First-principles data

HSE06+D3 run on orthorhombic SiS2 [Ibam] finished: cell parameter a = 5.546 Å, cell length b = 10.15 Å, lattice constant c = 5.531 Å [experiment: a = 5.564 Å (structure determination, on the paper's own axes)]
r2SCAN run on monoclinic Zr2Ti3Si4 [P2_1/c], germanium-on-silicon substitution (next to 1 Si, 5 Ti and 3 Zr), 1 of 16 replaced finished: cell parameter a = 6.830 Å, cell length b = 6.825 Å, lattice constant c = 6.644 Å, average distance from the dopant site to its 9 nearest neighbors = 2.675 Å, relative change in mean atomic volume = 0.315 %
r2SCAN run on cubic Pt7Cu [Fm-3m], lead-on-platinum substitution (next to 2 Cu and 10 Pt), 14.3% Pb doping finished: cell parameter a = 7.968 Å, average distance from the dopant site to its 12 nearest neighbors = 2.817 Å, relative change in mean atomic volume = 6.276 %
r2SCAN run on monoclinic Ta5WC6 [C2/m], nitrogen-on-carbon substitution (next to 4 Ta and 2 W), 1 of 18 replaced finished: cell parameter a = 10.45 Å, cell length b = 3.149 Å, lattice constant c = 8.867 Å, average distance from the dopant site to its 6 nearest neighbors = 2.321 Å, relative change in mean atomic volume = 0.173 %
r2SCAN run on tetragonal CePdSb2 [P4/nmm] finished: cell parameter a = 4.416 Å, lattice constant c = 9.885 Å
r2SCAN run on monoclinic Zn8S3Se2Te3 [Pm], phosphorus-on-sulfur substitution (site 2 of 3), 1 of 6 replaced finished: cell parameter a = 7.068 Å, cell length b = 4.005 Å, lattice constant c = 13.51 Å, average distance from the dopant site to its 4 nearest neighbors = 2.302 Å, relative change in mean atomic volume = -0.036 %
r2SCAN run on MgLa2Al7 [P-4m2], Pb substituting for Al (site 2 of 5), 1 in 28 finished: cell parameter a = 4.417 Å, lattice constant c = 11.36 Å, average distance from the dopant site to its 4 nearest neighbors = 2.794 Å, relative change in mean atomic volume = 1.550 %
r2SCAN run on monoclinic NaCuMnSe2 [Cm] finished: cell parameter a = 7.083 Å, cell length b = 4.095 Å, lattice constant c = 7.160 Å